{"compound": "PdCs2Cl4F", "space_group": "Cmmm", "method": "r2SCAN", "largest local moment [μB]": 0.21, "magnetization [T]": 0.00}
{"compound": "Sc4BI5", "space_group": "C2/m", "method": "r²SCAN+rVV10", "largest local moment [μB]": 0.04, "magnetization [T]": 0.01, "absolute spin polarisation at the Fermi level [%]": 10}
{"compound": "Ti2Cr2CN3", "space_group": "R-3m", "method": "r2SCAN", "largest local moment [μB]": 2.35, "magnetization [T]": 0.00, "absolute spin polarisation at the Fermi level [%]": 0.0, "min(E_non-FM) − E_FM [meV per magnetic atom]": -107}
{"compound": "FeInO3", "space_group": "R3m", "method": "r2SCAN", "largest local moment [μB]": 3.68, "magnetization [T]": 0.00, "min(E_non-FM) − E_FM [meV per magnetic atom]": -283}
{"compound": "gallium chromium fluoride GaCrF6", "space_group": "R-3", "method": "r²SCAN+U", "largest local moment [μB]": 2.42, "magnetization [T]": 0.38, "min(E_non-FM) − E_FM [meV per magnetic atom]": 1}
{"compound": "zirconium fluoride Zr3F11", "space_group": "C2", "method": "r2SCAN", "largest local moment [μB]": 0.14, "magnetization [T]": 0.00, "min(E_non-FM) − E_FM [meV per magnetic atom]": -3.2}
{"compound": "CuKOF2", "space_group": "P4/mmm", "method": "r2SCAN", "largest local moment [μB]": 0.58, "magnetization [T]": 0.25, "absolute spin polarisation at the Fermi level [%]": 66, "min(E_non-FM) − E_FM [meV per magnetic atom]": 23}
{"compound": "intermetallic TcBe3", "space_group": "P63/mmc", "method": "r2SCAN", "largest local moment [μB]": 0.30, "magnetization [T]": 0.12, "absolute spin polarisation at the Fermi level [%]": 12, "min(E_non-FM) − E_FM [meV per magnetic atom]": 6}
{"compound": "intermetallic YbBi2", "space_group": "I4/mmm", "method": "r²SCAN+rVV10", "remark": "the magnetic order is undecided", "largest local moment [μB]": 0.12, "magnetization [T]": 0.00, "absolute spin polarisation at the Fermi level [%]": 0.0, "min(E_non-FM) − E_FM [meV per magnetic atom]": -1}
{"compound": "calcite-type FeBO3", "space_group": "R-3c", "method": "r2SCAN", "largest local moment [μB]": 3.94, "magnetization [T]": 0.00, "min(E_non-FM) − E_FM [meV per magnetic atom]": -165, "measured": "ordered moment 4.7 μB (for Fe, at 77 K), saturation magnetisation 0.0115 T (300 K, weak net magnetisation of antiferromagnet)"}
{"compound": "LiScIn2", "space_group": "P4/mmm", "method": "PBEsol", "remark": "the magnetic order is undecided", "largest local moment [μB]": 0.19, "magnetization [T]": 0.04, "absolute spin polarisation at the Fermi level [%]": 11, "min(E_non-FM) − E_FM [meV per magnetic atom]": 3}
{"compound": "lithium manganese fluoride Li2MnF5", "space_group": "C2/m", "method": "r²SCAN+U", "largest local moment [μB]": 3.27, "magnetization [T]": 0.00, "min(E_non-FM) − E_FM [meV per magnetic atom]": -43}
{"compound": "Mn4Ca2As3P", "space_group": "C2/m", "method": "r²SCAN+rVV10", "largest local moment [μB]": 4.00, "magnetization [T]": 0.00, "min(E_non-FM) − E_FM [meV per magnetic atom]": -359}
{"compound": "intermetallic YAl", "space_group": "Cmcm", "method": "r2SCAN", "largest local moment [μB]": 0.15, "magnetization [T]": 0.09, "absolute spin polarisation at the Fermi level [%]": 21, "min(E_non-FM) − E_FM [meV per magnetic atom]": 4}
{"compound": "CrSeI", "space_group": "P42/mmc", "method": "r²SCAN+rVV10", "largest local moment [μB]": 2.97, "magnetization [T]": 0.45, "min(E_non-FM) − E_FM [meV per magnetic atom]": 9}
{"compound": "CrSeBr", "space_group": "Pmmn", "method": "r²SCAN+rVV10", "remark": "the magnetic order is undecided", "largest local moment [μB]": 2.91, "magnetization [T]": 0.49, "min(E_non-FM) − E_FM [meV per magnetic atom]": 0.0}
{"compound": "strontium technetium phosphide SrTc2P2", "space_group": "I4/mmm", "method": "r2SCAN", "largest local moment [μB]": 0.32, "magnetization [T]": 0.10, "absolute spin polarisation at the Fermi level [%]": 27, "min(E_non-FM) − E_FM [meV per magnetic atom]": 12}
{"compound": "intermetallic LaPb", "space_group": "Pmmm", "method": "r2SCAN", "largest local moment [μB]": 0.22, "magnetization [T]": 0.00, "absolute spin polarisation at the Fermi level [%]": 0.0, "min(E_non-FM) − E_FM [meV per magnetic atom]": -10}
{"compound": "LiNbO3-type nickel titanium trioxide", "method": "r²SCAN+U", "largest local moment [μB]": 1.67, "magnetization [T]": 0.00, "min(E_non-FM) − E_FM [meV per magnetic atom]": -7, "measured": "NiTiO3 (R-3): ordered moment 2.25 μB (powder, for Ni, neutron diffraction), saturation moment per atom 0.446 μB (in a saturating field, 1.5 K, pulsed-field magnetisation)"}
{"compound": "LiNiO2 (lithium nickel dioxide)", "space_group": "C2/m", "method": "r²SCAN+U", "largest local moment [μB]": 0.97, "magnetization [T]": 0.00, "min(E_non-FM) − E_FM [meV per magnetic atom]": -6}
{"compound": "rubidium technetium oxide RbTcO3", "space_group": "Pm-3m", "method": "r2SCAN", "largest local moment [μB]": 0.61, "magnetization [T]": 0.00, "absolute spin polarisation at the Fermi level [%]": 0.0, "min(E_non-FM) − E_FM [meV per magnetic atom]": -30}
{"compound": "calcium lanthanum germanide Ca2La3Ge3", "space_group": "P63/mcm", "method": "r²SCAN+rVV10", "largest local moment [μB]": 0.08, "magnetization [T]": 0.05, "absolute spin polarisation at the Fermi level [%]": 45}
{"compound": "Th2SiN2", "space_group": "I4/mmm", "method": "r2SCAN", "remark": "the magnetic order is undecided", "largest local moment [μB]": 0.54, "magnetization [T]": 0.00, "absolute spin polarisation at the Fermi level [%]": 0.0, "min(E_non-FM) − E_FM [meV per magnetic atom]": -2}
{"compound": "YbIr2Si2", "space_group": "I4/mmm", "method": "r2SCAN", "remark": "the magnetic order is undecided", "largest local moment [μB]": 0.26, "magnetization [T]": 0.04, "absolute spin polarisation at the Fermi level [%]": 50, "min(E_non-FM) − E_FM [meV per magnetic atom]": 2}
{"compound": "nickel beryllium hydride Ni5Be2H2", "space_group": "I-4m2", "method": "r2SCAN", "remark": "the magnetic order is undecided", "largest local moment [μB]": 0.37, "magnetization [T]": 0.00, "absolute spin polarisation at the Fermi level [%]": 0.0, "min(E_non-FM) − E_FM [meV per magnetic atom]": -1}
{"compound": "actinium chromium sulfide AcCrS3", "space_group": "Imma", "method": "r²SCAN+rVV10", "largest local moment [μB]": 2.69, "magnetization [T]": 0.00, "min(E_non-FM) − E_FM [meV per magnetic atom]": -30}
{"compound": "intermetallic Rh2MnAl", "space_group": "Fm-3m", "method": "r2SCAN", "largest local moment [μB]": 3.88, "magnetization [T]": 0.00, "absolute spin polarisation at the Fermi level [%]": 0.0, "min(E_non-FM) − E_FM [meV per magnetic atom]": -20}
{"compound": "scandium cadmium carbide Sc3CdC", "space_group": "Pm-3m", "method": "PBEsol", "remark": "the magnetic order is undecided", "largest local moment [μB]": 0.09, "magnetization [T]": 0.10, "absolute spin polarisation at the Fermi level [%]": 41, "min(E_non-FM) − E_FM [meV per magnetic atom]": 4}
{"compound": "NbBr2F2", "space_group": "Cmmm", "method": "rev-vdW-DF2", "largest local moment [μB]": 0.14, "magnetization [T]": 0.00, "min(E_non-FM) − E_FM [meV per magnetic atom]": -8.8}
{"compound": "Ti3Mo2Ga3H", "space_group": "P63/mcm", "method": "PBE", "largest local moment [μB]": 0.08, "magnetization [T]": 0.04, "absolute spin polarisation at the Fermi level [%]": 6}
{"compound": "potassium chromium selenide KCrSe3", "space_group": "Cmcm", "method": "r²SCAN+rVV10", "largest local moment [μB]": 2.79, "magnetization [T]": 0.00, "min(E_non-FM) − E_FM [meV per magnetic atom]": -1.1}
{"compound": "radium barium nickel oxide RaBaNi2O6", "space_group": "P63/mmc", "method": "r²SCAN+U", "largest local moment [μB]": 0.67, "magnetization [T]": 0.00, "absolute spin polarisation at the Fermi level [%]": 89, "min(E_non-FM) − E_FM [meV per magnetic atom]": 21}